First-principles data

Task: estimate the RPBE result for the (001) surface of Ni3ZnSi2 (P1).
Answer: H adsorption energy (RPBE) -0.14 eV, O adsorption energy (RPBE) 0.08 eV and RPBE adsorption energy of H relative to that of O -0.21 eV

Task: estimate the the study of doping limits (r2SCAN, against HSE06's band edges) result for hexagonal La2O3 (P-3m1).
Answer: p-type doping limit relative to the valence band maximum 1.20 eV

Task: estimate the HSEsol result for monoclinic In16Cd7HgBr32 (C2/m).
Answer: bandgap calculated with spin–orbit coupling (SOC) 2.37 eV, mass density 4.98 g/cm^3 and signed distance to the hull of all other phases (positive above) 34 meV/atom

Q: What does DFT-r2SCAN give for monoclinic MnCrZr (Pm)?
A: The atomic volume is 16.6 Å³/atom.

Q: What does an estimate of Ce³⁺'s light (PBEsol ΔSCF and a learned potential's force constants, scaled to measurement) give for RbLuO2 (R-3m)?
A: The estimated photon energy of 5d → 4f emission from trivalent cerium is 1.99 eV.

Q: What does r2SCAN+rVV10 give for monoclinic Sn3HgSbP (P2_1/m)?
A: The atomic volume is 27.0 Å³/atom.

Q: What does DFT-r2SCAN give for monoclinic Er3Tb2Ge4 (P2_1/c)?
A: The E_form is -1.01 eV atom⁻¹.

Q: What does DFT-r2SCAN give for KCePd6Se8 (Pm-3)?
A: The magnetization M is 0.00 μB/atom.

Q: What does DFT-r2SCAN give for orthorhombic TlNbHf2 (Cmcm)?
A: The shear elastic modulus is 47 GPa and the E is 125 GPa.

Q: What does DFT-r2SCAN give for monoclinic InTbGe2O7 (C2/c)?
A: The atomic volume is 13.6 Å³/atom.

Q: What does DFT-r2SCAN give for hexagonal GaHf2C (P6_3/mmc)?
A: The shear elastic modulus is 110 GPa and the E is 265 GPa.

Q: What does DFT-r2SCAN give for the (11-21) hexagonal GaAg2 surface (P-62m) (remark: on the AgGa side of (11−21), O next to Ag, H to Ag and Ga)?
A: The E_ads(dissociated H2O, adjacent fragments, r2SCAN) is 0.57 eV.

Q: What does DFT-r2SCAN give for thortveitite-type Sc2Si2O7?
A: The static dielectric constant for point-charge screening is 9.7.

Task: estimate the r2SCAN0 result for triclinic MoSc7Y8O24 (P-1).
Answer: mass density 5.17 g/cm^3 and signed distance to the hull of all other phases (positive above) 17 meV/atom

Task: estimate the r2SCAN+rVV10 result for trigonal In3Ni2 (P-3m1).
Answer: computed band gap 0.00 eV

Task: estimate the DFT-r2SCAN result for the (100) orthorhombic PbK2O3 surface (Cmc2_1) (on: cation).
Answer: energy of adsorption of NH3 at a metal or metalloid ion site -0.65 eV

Task: estimate the DFT-r2SCAN result for tetragonal Ga16FeBi7S32 (I4).
Answer: atomic volume 24.5 Å³/atom

Task: estimate the r2SCAN+rVV10 result for the (1-10) triclinic LaBN2 surface (P-1) (remark: about 0.4 eV less on a face of like energy).
Answer: semilocal EA 1.89 eV and ionization potential (semilocal DFT) 4.30 eV

Task: estimate the DFT-r2SCAN result for hexagonal Al4ZnBa3 (P6_3mc) (elements: metals).
Answer: minimum anti-site pair energy -0.06 eV

Task: estimate the r2SCAN+rVV10 result for dreyerite (VBiO4).
Answer: shear elastic modulus 37 GPa and E 102 GPa

Task: estimate the DFT-r2SCAN result for MoFe2 Laves phase (P63/mmc).
Answer: bulk modulus B 201 GPa

Task: estimate the DFT-r2SCAN result for the (010) face of albite (AlNaSi3O8).
Answer: specific surface energy 1.32 J m⁻²

Q: What does DFT-r2SCAN give for the (111) cubic Mg4YPr surface (F-43m) (remark: on the Pr side of (111), nearest to Mg)?
A: The E_ads(dissociated H2, adjacent fragments, r2SCAN) is -1.30 eV.

Task: estimate the DFT-r2SCAN result for orthorhombic Zn2Au3Ba3 (Cmcm).
Answer: atomic volume 28.6 Å³/atom

Task: estimate the DFT-r2SCAN result for rhombohedral Zn17Th2 (R-3m).
Answer: computed band gap 0.00 eV

Task: estimate the DFT-r2SCAN result for the (100) orthorhombic Al3Ni2La surface (Cmcm) (no spin).
Answer: specific surface energy 1.53 J m⁻²

Q: What does r2SCANh give for tetragonal NbGa16Bi7S32 (I4)?
A: The bandgap calculated with spin–orbit coupling (SOC) is 1.85 eV, the mass density is 4.45 g/cm^3 and the signed distance to the hull of all other phases (positive above) is 38 meV/atom.

Task: estimate the DFT-r2SCAN result for the (101) orthorhombic PtYGe surface (Pnma).
Answer: DFT-r2SCAN CO adsorption energy -1.577 eV

Task: estimate the r2SCAN, Reuss's bound at 300 K result for ZrNbN (P4/nmm).
Answer: r2SCAN-calculated K_Reuss at room temperature 203.0 GPa

Task: estimate the HSEsol result for Pb11GaSn4Te16 (Cm).
Answer: mass density 7.84 g/cm^3 and signed distance to the hull of all other phases (positive above) 34 meV/atom

Task: estimate the DFT-r2SCAN result for monoclinic WYN3 (C2/c).
Answer: mass density 6.88 g/cm^3, signed distance to the hull of all other phases (positive above) 16 meV/atom and cohesive energy 6.49 eV atom⁻¹

Task: estimate the DFT-r2SCAN result for the (310) tetragonal Al8Cu4Dy surface (I4/mmm).
Answer: specific surface energy 1.34 J m⁻²